[r2SCAN] (112̄0) Chevrel-phase PrMo₆S₈ surface (remark: on (11−20), nearest to Mo and S): CH₄ dissociated-state energy with the fragments next to each other (r2SCAN meta-GGA) = 0.98 eV
[r2SCAN] MnGeO4 (P4/m): bulk modulus = 146 GPa
[HSE06] HfSeS (F-43m): calculated minimum direct band gap = 0.99 eV
[r2SCAN] Cd5 Cu2 (Ibam): D_calc = 8.84 g cm⁻³, decomposition energy ΔE_d (compound minus competing phases) = 62 meV per atom, E_coh = 1.82 eV atom⁻¹, total DOS at the Fermi energy = 0.28 per eV per atom
[r2SCAN] Au3 Cd5 (I4/mcm): atomic volume = 19.8 Å3/atom [observed: volume = 19.25 Å³/atom (diffraction)]
[r2SCAN] C4 Nb1 Ti4 (I4/m): atomic volume = 11.5 Å3/atom
[r2SCAN] (100) Mg4 O16 Te1 W3 surface (P2): E_surf = 2.91 J m⁻²
[r2SCAN] Ag1 La1 Se1 (Pnma), V_Ag⁰ defect: net moment change per monovacancy (ΔM_vac) = 0.00 μ_B